DFT results

When cubic BaTiO3 is calculated with HSE03, the calculated band gap is 3.0 eV. Experiment gives BaTiO3 (Pm-3m) a band gap of 3.41 eV (thermal gap from high-temperature equilibrium conductivity (above 600 C), conductivity minimum vs PO2).
When orthorhombic K2AgBi (#63) (uniaxial [100] strain of -1.5%) is calculated with GLLB-SC, the calculated smallest direct gap is 2.215 eV.
When Be3CaO4 (Amm2) is calculated with SevenNet-0 (machine-learned potential), the formation energy is -2.5 eV/atom.
We ran revPBE on tetragonal TeMoO6 (#85) (constrained to the WMoO6 lattice) and found that its calculated band gap is 0.4 eV.
We ran LDA on InGa3Se3S (P3m1) (-1% biaxial strain in the (0001) plane) and found that its electron effective mass is 0.13 m_e.
When hexagonal AlB3N4 (#187) is calculated with PBE+D3(BJ), the lattice constant a is 2.707 Å, the lattice constant c is 13.06 Å, the density is 2.313 g/cm³ and the mean distance to the nearest neighbour is 1.563 Å.
We ran PBEsol on orthorhombic InCuO (#67) (at 15 GPa) and found that its longest distance from In to its first shell of neighbours is 2.247 Å and its change in volume is -22.12 %.
We ran rSCAN on monoclinic W3GeSi5 (#8) (remark: doubtful) and found that its density of states within about 0.2 eV of the Fermi level is 0.081 states/eV per atom.
When CuAu-ordered InGaSb2 is calculated with r2SCAN (remark: doubtful), the elastic constant C44 is 32.36 GPa, the Poisson's ratio (Hill average) is 0.262, the Vickers hardness (empirical estimate) is 3.804 GPa, the longitudinal speed of sound in a polycrystal is 3.747 km/s, the transverse speed of sound in a polycrystal is 2.129 km/s and the elastic Debye temperature is 222.0 K.
We ran PBE+D3(BJ) on monoclinic Bi2Sb4SeTe8 (#8) ((100) biaxial strain, ε∥ = +4.5%, ε⊥ = 0) (remark: doubtful: the gap is so narrow that the bands may be inverted) and found that its hole mass (harmonic mean over directions) is 0.218 m_e.
We ran HSE06@PBE on hexagonal MgS (#186) ((0001) biaxial strain, ε∥ = +2.4%, ε⊥ = 0) and found that its calculated band gap is 4.3 eV.
When monoclinic CdZn5O6 (#8) is calculated with HSE06@PBE, the calculated band gap is 2.0 eV.
We ran PBEsol on triclinic Hf2ZrSnO8 (#1) (uniaxially strained by +2.4% along [001], zero transverse strain) and found that its mean distance to the nearest neighbour is 2.048 Å, its shortest distance from Zr to its first shell of neighbours is 2.051 Å and its longest distance from Zr to its first shell of neighbours is 2.359 Å.
When alpha-GaN (at 1.5 GPa) is calculated with r2SCAN+rVV10, the enthalpy relative to the P63/mmc structure is -498.1 meV/atom.
We ran PBE on tetragonal NbBi (#109) (biaxial ε∥ = +0.8%, (001) plane) and found that its lattice constant a is 3.885 Å, its lattice constant c is 12.42 Å, its density is 10.69 g/cm³, its mean distance to the nearest neighbour is 2.898 Å, its shortest distance from Nb to its first shell of neighbours is 2.898 Å and its longest distance from Nb to its first shell of neighbours is 2.909 Å.
When cubic BaSnO3 (#221) (constrained to the SrSnO3 lattice) is calculated with PET-OMat-S (machine-learned potential), the lowest optical phonon at the zone centre (negative if imaginary) is 136.8 cm⁻¹.
When orthorhombic LaCu4Ni (#65) (biaxial ε∥ = -1%, (001) plane) is calculated with PBEsol, the volume is 15 Å³/atom.
We ran PBEsol on AuGaTe2 (I4/mcm) and found that its formation energy is 0.0 eV/atom.
When an ultrathin sheet of SnGeBi4Te8 (+0.75% in-plane uniaxial strain perpendicular to the shortest lattice vector) is calculated with PBE, the transverse strain in the plane is -0.174 %.
When body-centered cubic W is calculated with rev-vdW-DF2, the volume is 16 Å³/atom. In the lab, W (Im-3m) shows a volume of 15.85 Å³/atom (298 K, diffraction).
We ran PBEsol on hexagonal KGeAsBr2 (#187) (at 1.5 GPa) and found that its density of states within about 0.2 eV of the Fermi level is 1.154 states/eV per atom.
We ran PET-OMAD-S (machine-learned potential) on monoclinic Ti4Fe2O (#12) and found that its volume is 13 Å³/atom. In the lab, Ti4Fe2O (Fd-3m) shows a volume of 12.82 Å³/atom (diffraction).
We ran PBE on monoclinic TaMo5N6 (#12) (uniaxially strained by +2.4% along [010], zero transverse strain) and found that its calculated band gap is 0.0 eV.
We ran PET-MAD-S 1.6 (machine-learned potential) on monoclinic GaAl3NSb3 (#8) (remark: without LO-TO splitting) and found that its highest zone-center phonon is 643 cm-1.
We ran PET-MAD-S 1.6 (machine-learned potential) on rhombohedral CdAl (#166) and found that its formation energy is 0.1 eV/atom.
We ran MS2 on orthorhombic NiSi (#59) (uniaxial [001] strain of -3%) and found that its calculated band gap is 0.0 eV. As measured, unstrained NiSi (Pnma) has a band gap of 0 eV (metallic, no gap).
We ran PBE+U on triclinic Ag3MnI6O18 (#2) and found that its formation energy is -0.9 eV/atom.
We ran HSE06@PBE on cubic Al3GaN4 (#221) and found that its calculated band gap is 3.2 eV. In the lab, Al0.75Ga0.25N (alloy, wurtzite, P63mc) shows a band gap of 5.25 eV (film, 300 K, deep-UV photoluminescence).
We ran rigid-ion Morse (force field) on cubic Cu2O (#224) (uniaxial [111] strain of +1.5%) and found that its energy relative to the unstrained cell is 0.486 meV/atom and its uniaxial stress, positive in tension is 0.789 GPa.
When L12 MnPt3 (Pm-3m) is calculated with r2SCAN+rVV10, the density of states within about 0.2 eV of the Fermi level is 0.695 states/eV per atom, the mean Fermi velocity is 4.634 10⁵ m/s, the spin polarisation near the Fermi level is 22.21 % and the largest spin moment on one atom is 4.025 μB. When it is measured, the ordered moment is 3.72 μB (for Mn, Mn site, incompletely ordered alloy, polarized neutron diffraction).
We ran PET-OMat-S (machine-learned potential) on orthorhombic Y3Sc4AlN8 (#47) and found that its lowest optical phonon at the zone centre (negative if imaginary) is 67.82 cm⁻¹.
We ran r2SCAN on BaSrZrTiO6 (F-43m) and found that its volume is 13 Å³/atom.